First-principles data

When SrMoSe₄ (space group #88) is calculated with r2SCAN+D3(BJ)-ATM, the atomic volume is 29.4 A^3/atom.

When GaAl₂N₃ (space group #71) (P = 2 GPa) is calculated with PET-OMat-S+D3(BJ) (machine-learned potential), the atomic volume is 8.6 A^3/atom.

When Ir₅Ni (space group #123) is calculated with HSE06, the atomic volume is 13.4 A^3/atom.

When PdCu4Sn (space group F-43m) is calculated with r2SCAN, the atomic volume is 13.6 A^3/atom.

We ran PBEsol on ordered Ta₃Al₀.₅Ga₀.₅ (space group #200) and found that its atomic volume is 17.0 A^3/atom.

We ran PBEsol on Cu₃BiS₄ (space group #121) and found that its atomic volume is 19.7 A^3/atom.

When K2PdF3Cl (space group Amm2) is calculated with WC, the atomic volume is 19.8 A^3/atom.

When ordered Cs₀.₅Li₀.₅I (space group #129) is calculated with PBEsol, the atomic volume is 39.8 A^3/atom.

We ran MS1 on ferroelectric lithium metatantalate (space group #161) (under uniaxial strain of +1.5% in the [0001] direction) and found that its atomic volume is 10.7 A^3/atom. As measured, unstrained LiTaO3 (R3c) has a volume of 10.56 Å³/atom (diffraction).

When LaRuCoAs₂ (space group #119) is calculated with r2SCAN+SOC, the atomic volume is 18.4 A^3/atom.

We ran HSEsol+SOC on MoPt₂ (space group #71) and found that its atomic volume is 14.6 A^3/atom. As measured, MoPt2 (Immm) has a volume of 15.06 Å³/atom (diffraction).

We ran PBEsol on zinc-blende ZnTe and found that its atomic volume is 27.9 A^3/atom. Measurements on ZnTe (F-43m) find a volume of 28.22 Å³/atom (diffraction).